Computed values

SrLa2SnO6 (space group R-3, No. 148) was studied in r2SCAN+SOC, where its volume per atom equals 15.6 Å³ per atom.

Within PET-OMat-S (machine-learned potential), Y2Al2Se (space group R-3m, No. 166) is found to have a min. optical phonon freq. at Γ (imag. as negative) of 116.7 cm⁻¹.

As measured, GaNbO4 (C2/m) has a = 12.66, b = 3.792, c = 6.615 Å (diffraction, on the paper's own axes). Within r2SCAN, GaNbO4 (gallium niobate) (space group C2/m, No. 12) is found to have a cell parameter a of 12.49 Å, a lattice constant b of 3.795 Å, a unit cell dimension c of 6.621 Å, a theoretical density of 5.040 g/cc, an average nearest-neighbor distance ⟨dNN⟩ of 1.883 Å and a β (conventional cell) of 107.9 deg.

FeSbO4 (iron antimonate) (space group Cmmm, No. 65) was studied in r2SCAN, where its net magnetization equals 0.83 μB/atom.

RuIrNi2Si8 (space group P4/mmm, No. 123) was studied in HSE06, where its volume per atom equals 13.9 Å³ per atom.

Sr2Ca2P2S (space group I4/mmm) was studied in r2SCAN-L, where its E_form equals -1.35 eV atom⁻¹.

Within PBEsol, TiRh2Al3 (space group P4/mmm, No. 123) is found to have a volume per atom of 14.1 Å³ per atom.

Within PBEsol, Y3Cu2Ag (space group P4/mmm, No. 123) is found to have a bulk resistivity at room temperature of 21.6 μΩ-cm.